{"formula": "MnCoPtNi", "sg": "No. 47", "xc": "MS2", "density of states within about 0.2 eV of the Fermi level [states/eV per atom]": 0.797, "mean Fermi velocity [10⁵ m/s]": 3.533, "spin polarisation near the Fermi level [%]": -26.52, "largest spin moment on one atom [μB]": 3.424}
{"formula": "CoC2N2S2", "case": "freestanding sheet, +2% in-plane biaxial strain", "xc": "rSCAN", "magnetic moment [μB per atom]": 0.1}
{"formula": "anatase TiO2", "sg": "No. 141", "xc": "DFT (LDA)", "remark": "doubtful: it includes the strain energy of another functional's geometry", "energy relative to the rutile structure [meV/atom]": -11.15}
{"formula": "Sn2Si3Ge5", "sg": "No. 44", "case": "uniaxial [010] strain of -1.5%", "xc": "GFN1-xTB (tight binding)", "energy relative to the unstrained cell [meV/atom]": 1.639, "uniaxial stress, positive in tension [GPa]": -1.424}
{"formula": "Cu6SbAsS8", "sg": "No. 6", "xc": "DFT-PBE", "volume [Å³ per atom]": 19}
{"formula": "LaZrBr2", "sg": "No. 160", "xc": "DFT (LDA)", "computed band gap [eV]": 0.0}
{"formula": "wurtzite InSb", "case": "biaxial ε∥ = +1.2%, (11-20) plane", "xc": "DFT-PBE", "lattice constant c [Å]": 7.761, "density [g/cm³]": 5.358, "mean distance to the nearest neighbour [Å]": 2.869, "shortest distance from Sb to its first shell of neighbours [Å]": 2.869, "longest distance from Sb to its first shell of neighbours [Å]": 2.893, "strain normal to the (11-20) plane [%]": -0.811, "measured": "InSb (P63mc): a = 4.571, c = 7.522 Å (nanostructure, X-ray diffraction); unstrained InSb (F-43m): density 5.789 g/cm³ (single crystal, 293 K)"}
{"formula": "Mo4N3", "sg": "No. 139", "xc": "DFT-PBEsol", "density of states within about 0.2 eV of the Fermi level [states/eV per atom]": 0.880}
{"formula": "Sn3SiO8", "sg": "No. 148", "case": "+2.4% biaxial strain parallel to (0001), zero out-of-plane strain", "xc": "HSE06@PBE", "computed smallest direct gap [eV]": 2.439}
{"formula": "Fe2CoAu", "sg": "No. 123", "xc": "DFT-PBE", "remark": "doubtful", "lattice constant c [Å]": 5.619, "mean distance to the nearest neighbour [Å]": 2.497}
{"formula": "Fe2NF", "sg": "No. 166", "xc": "MACE-MPA-0 (machine-learned potential)", "volume [Å³ per atom]": 13}
{"formula": "TiSiO4", "sg": "No. 65", "case": "biaxial ε∥ = -1.5%, (010) plane", "xc": "PET-OMat-S (machine-learned potential)", "remark": "without LO-TO splitting", "highest zone-center phonon [cm⁻¹]": 857}